Calculations on Ta4WSi3 (I4/mcm) with r2SCAN yield a mass per unit volume of 13.33 g cm⁻³, an energy above the lowest-energy combination of other phases of 17 meV/atom, an atomisation energy per atom of 7.29 eV/atom and an electronic density of states at the Fermi level N(EF) of 0.60 per eV per atom. With r2SCAN+rVV10, we obtain for ZnPbF6 (R-3) a shear modulus of 25 GPa and a Young's modulus (Y) of 61 GPa. With an optimally tuned hybrid with spin-orbit coupling, we obtain for Zn2TiO4 (P4322) a theoretical band gap Eg of 4.62 eV. Experimentally, Zn2TiO4 (cubic inverse spinel, Fd-3m) has an optical gap of 3.44 eV (direct Tauc plot, phase assigned within multiphase powder, diffuse reflectance Tauc plot). With r2SCAN+rVV10, we obtain for CNSF5 (Pnma) a mass per unit volume of 2.40 g cm⁻³, an energy above the lowest-energy combination of other phases of 445 meV/atom and an atomisation energy per atom of 3.62 eV/atom. With r2SCAN (on a learned potential's structures, which DFT didn't relax again where its forces were small, with any size correction from that potential's own relaxations), we obtain for monoclinic WGd2O6 (ion: H, by: interstitial, directions: 1) a migration energy Em of H_i along the easiest route of 0.356 eV. Calculations on TcGe63 (P-43m) with r2SCAN yield an E_f of 0.03 eV/atom. Calculations on Zr4HfN (C2/c) with r2SCAN yield a V/N of 19.9 Å^3/atom. With DD-r2SCANH with spin-orbit coupling, we obtain for ScIn3S6 (R3) a lowest direct band-to-band transition energy minus band gap in DD-r2SCANH of 0.12 eV. With r2SCAN+rVV10, we obtain for AgNaCl4 (P21/c) a mass per unit volume of 3.13 g cm⁻³, an energy above the lowest-energy combination of other phases of 17 meV/atom and an atomisation energy per atom of 2.61 eV/atom. With RPBE, we obtain for ω-Zr (P6/mmm) (remark: −0.69 eV and −1.01 eV on other faces) an Ead of H using RPBE of -1.023 eV. With r2SCAN+rVV10, we obtain for Zr2ScN3 (P-3m1) an E_f of -2.12 eV/atom. With r2SCAN, we obtain for an interstitial sulfur atom in Ni4ZrHf2Si4 (Immm) a binding energy of a single interstitial S atom of -2.41 eV, an effective volume of one added sulfur atom of 18.4 Å3 and a change in total cell magnetisation on addition of one sulfur atom of 0.00 μB. Calculations on half-Heusler NiLuSb (F-43m) with r2SCAN yield a V/N of 20.1 Å^3/atom. In experiments on NiLuSb (F-43m), the volume is 20.04 Å³/atom (diffraction). With HSE06, we obtain for Mg2BaO3 (Immm) a HSE06 conduction-band complexity factor of 1.1, a minimum eigenvalue of the electron effective mass tensor at the HSE06 level of 0.36 m0, a HSE06 electron effective mass along the heaviest direction of 0.93 m0, a smallest HSE06-calculated vertical energy difference between the electron band and the next band near the CB edge of 2.21 eV, an assured n-type complexity factor calculated with the HSE06 hybrid functional of 1.1 and an assured electron density-of-states effective mass (HSE06) of 0.58 m0. With r2SCAN, we obtain for NpBa6O8 (Fm-3m) an E_f of -2.96 eV/atom. With r2SCAN, we obtain for Cd2Au (Fm-3m) an E_f of -0.19 eV/atom.